First-principles data

- ThGeTe4 in Cmc2_1: r2SCAN+rVV10 volume per atom 33.7 Å³ per atom
- TiNb2WC4 in P3m1: r2SCAN meta-GGA volume per atom 10.7 Å³ per atom
- V3Os4Si in Im-3m: r2SCAN meta-GGA volume per atom 13.4 Å³ per atom
- half-Heusler MgPtSn: r2SCAN meta-GGA volume per atom 20.8 Å³ per atom
- Ag2ZnI4 in I-42m: HSEsol volume per atom 35.6 Å³ per atom
- Ta3Nb2Si2B in Fmmm: DFT (PBE) volume per atom 15.2 Å³ per atom
- YPtIn in Pnma, NM calculation: r2SCAN meta-GGA volume per atom 21.8 Å³ per atom
- ScNiGe2 in Cmcm: r2SCAN meta-GGA volume per atom 16.2 Å³ per atom
- BaZr(BO3)2 in R-3: HSE06 hybrid DFT volume per atom 13.2 Å³ per atom [lab value: BaZr(BO3)2 (R3c): volume = 13.07 Å³/atom (diffraction)]
- CsPbCl3 in R-3: r2SCAN+rVV10 volume per atom 37.5 Å³ per atom [lab value: CsPbCl3 (Pm-3m): volume = 35.22 Å³/atom (diffraction)]
- Ta2CH2 in P-3m1: r2SCAN meta-GGA volume per atom 9.1 Å³ per atom
- Rb2NaMnF6 in I4/mmm: r2SCAN+U volume per atom 15.0 Å³ per atom [lab value: volume = 15.15 Å³/atom (diffraction)]
- Li3Pd in Pm-3n: r2SCAN meta-GGA volume per atom 14.7 Å³ per atom [lab value: Li3Pd (Fm-3m): volume = 14.80 Å³/atom (diffraction)]
- Na2ThTeO6 in P21: r2SCAN meta-GGA volume per atom 13.4 Å³ per atom
- cubic perovskite NaTaO3: DFT (PBE) volume per atom 12.6 Å³ per atom [lab value: volume = 12.15 Å³/atom (diffraction)]
- ordered Na0.2Li0.8F in C2/m: HSE06 hybrid DFT volume per atom 9.1 Å³ per atom
- RbVMoCl6 in P3m1: r2SCAN+U volume per atom 30.0 Å³ per atom
- Tl5AsS4 in Cm: DFT (PBEsol) volume per atom 28.4 Å³ per atom
- Th2NiP2 in P6_3/mmc: r2SCAN meta-GGA volume per atom 20.9 Å³ per atom
- CoPdP6 in C2/m: r2SCAN meta-GGA volume per atom 15.6 Å³ per atom
- MnGa2N3 in Imm2: r2SCAN meta-GGA volume per atom 11.6 Å³ per atom
- Sc3B3C7 in Pm: DFT (PBE) volume per atom 9.0 Å³ per atom
- Li2BaF4 in P6_322: r2SCAN meta-GGA volume per atom 14.4 Å³ per atom
- CeSi2 in I4_1/amd: BEEF-vdW volume per atom 20.0 Å³ per atom